Calculations on Ag2WO4 [Cm] with HSE06 yield a net magnetic moment μ of 0.00 μB per atom.
With r2SCAN+rVV10, we obtain for AgMg2AlS4 [Pmn21] a net magnetic moment μ of 0.00 μB per atom.
With r2SCAN, we obtain for Be2BPN4 [I-4] a net magnetic moment μ of 0.00 μB per atom.
Calculations on HoPd4Au3 [I4/mmm] with vdW-DF3-opt2 (remark: 4f moments left out) yield a net magnetic moment μ of 0.00 μB per atom.
With PBE, we obtain for CsCu2F6 [I41/amd] a net magnetic moment μ of 0.00 μB per atom.
Calculations on Hg₄AsI [P4/nbm] with r2SCAN+rVV10 yield a net magnetic moment μ of 0.00 μB per atom.
Calculations on MnGeO₄ [Pnc2] with r2SCAN yield a net magnetic moment μ of 0.00 μB per atom.
With PBE+U, we obtain for SrCoF₅ (strontium cobalt fluoride) [C2/c] a net magnetic moment μ of 0.00 μB per atom.
When PbMnRh2 (Fm-3m) is measured, the saturation moment per atom is 1.03 μB (saturation magnetisation). Calculations on L21 PbMnRh₂ with PBE yield a net magnetic moment μ of 1.21 μB per atom.
Calculations on the Mn-Rh-Ir compound MnRhIr [Pnma] with r2SCAN yield a net magnetic moment μ of 0.00 μB per atom.
Calculations on the Ba-Hg-Bi compound Ba₂HgBi₂ [Ibam] with PBE yield a net magnetic moment μ of 0.00 μB per atom.
Calculations on Fe(OH)3 [P63] with r2SCAN+rVV10 yield a net magnetic moment μ of 0.00 μB per atom.
Calculations on Cu₂CdO₂ (copper cadmium oxide) [I4₁/amd] with r2SCAN yield a net magnetic moment μ of 0.00 μB per atom.
Calculations on Ba₄PbBi₃O₁₂ (barium lead bismuth oxide) [R3̄] with r2SCAN yield a net magnetic moment μ of 0.00 μB per atom.
Calculations on the Zr-Ti-Ir compound Zr₃Ti₂Ir₃ [P6₃/mcm] with r2SCAN (remark: the magnetic order is undecided) yield a net magnetic moment μ of 0.00 μB per atom.
With r2SCAN+U, we obtain for CuMn₂F₆ (copper manganese fluoride) [P2/c] a net magnetic moment μ of 1.00 μB per atom.